Computed values

Cu3PTe4 (P-43m)
functional: HSE06
density of states within about 0.2 eV of the Fermi level: 0.183 states/eV per atom

rock-salt VN (Fm-3m), at 16 GPa
functional: PBEsol
volume: 8.1 Å³/atom
experiment: VN (Fm-3m) at ambient pressure: volume 8.82 Å³/atom (293 K, diffraction)

Hf2Mn3Ga (R-3m), at 5 GPa
functional: r2SCAN
lattice constant a: 4.837 Å
lattice constant c: 12.38 Å
density: 11.75 g/cm³
mean distance to the nearest neighbour: 2.568 Å

Ru8Ag (I4/mmm), on the lattice of Ni8Ag
functional: PBEsol
mean distance to the nearest neighbour: 2.459 Å
mean distance from the Ru site to its 12 nearest neighbours: 2.499 Å

pyrochlore Lu2V2O7, at 4 GPa
functional: r2SCAN
lattice constant a: 9.861 Å
density: 7.811 g/cm³
mean distance to the nearest neighbour: 1.980 Å
experiment: Lu2V2O7 (Fd-3m) at ambient pressure: a = 9.94 Å (powder XRD)

Ca2Pt2In (Immm)
functional: r2SCAN
elastic Debye temperature: 235.3 K

LaFCl2 (R3m)
functional: r2SCAN+D3(BJ)
calculated band gap: 4.74 eV

MgGa2Se2S2 (C2), on the lattice of MgAl2Se2S2
functional: r2SCAN
mean distance to the nearest neighbour: 2.351 Å
mean distance from the Ga site to its 4 nearest neighbours: 2.359 Å

B20 CrGe (P213), at 6 GPa
functional: HSE06
net magnetic moment: 1.00 μB/atom

Ti3Pt12Cu (P4/mmm), on the lattice of Mn3Pt12Cu
functional: PBEsol+DMFT
calculated band gap: 0.00 eV

β-MoB (Cmcm), -0.8% uniaxial strain along [010]
functional: HSE06
energy relative to the unstrained cell: 1.065 meV/atom
uniaxial stress, positive in tension: -3.898 GPa

GaB3N2P2, ultrathin sheet
functional: GW (G₀W₀@r2SCAN)
calculated smallest direct gap: 3.816 eV

InBiS2 (R-3m)
functional: optPBE-vdW
formation energy: -0.50 eV/atom

Ag8In3Sn (R3m)
functional: r2SCAN+SOC
calculated band gap: 0.00 eV

Ag5Si (Amm2)
functional: optB86b-vdW
remark: doubtful: it includes the strain energy of another functional's geometry
formation energy: 0.12 eV/atom

Sn2In2Te5 (P3m1), P3m1 order with 36% unlike pairs
functional: rMS-RPBEl
density of states within about 0.4 eV of the Fermi level: 0.328 states/eV per atom

BiGaO2S (P4mm)
functional: HSE06
calculated band gap: 2.42 eV

Al7InAs8 (P-3m1)
functional: MS-PBEl
density of states within about 0.4 eV of the Fermi level: 0.238 states/eV per atom

Ta5Mn4Ir (P4/mmm), -1.2% uniaxial strain along [110]
functional: r2SCAN
remark: doubtful: the average over energy may be far from the value at the Fermi level itself, and can even change the other way
density of states within about 0.2 eV of the Fermi level: 0.583 states/eV per atom

MoFeIrSi (R3m)
functional: PET-OMat-S (machine-learned potential)
volume: 13.3 Å³/atom

Ti4O5 (I4/m), -2% biaxial strain in the (001) plane
functional: r2SCAN
volume: 9.7 Å³/atom

AgCu2In5 (Cm), -1.6% biaxial strain in the (001) plane
functional: PET-OMAD-S (machine-learned potential)
volume: 20.0 Å³/atom

NbS2 (P63/mmc), -2% uniaxial strain along [11-20]
functional: r2SCAN+D3(BJ)
mean transverse strain: 0.414 %

YInCu2O2Se2 (P4mm)
functional: HSE06
calculated band gap: 0.00 eV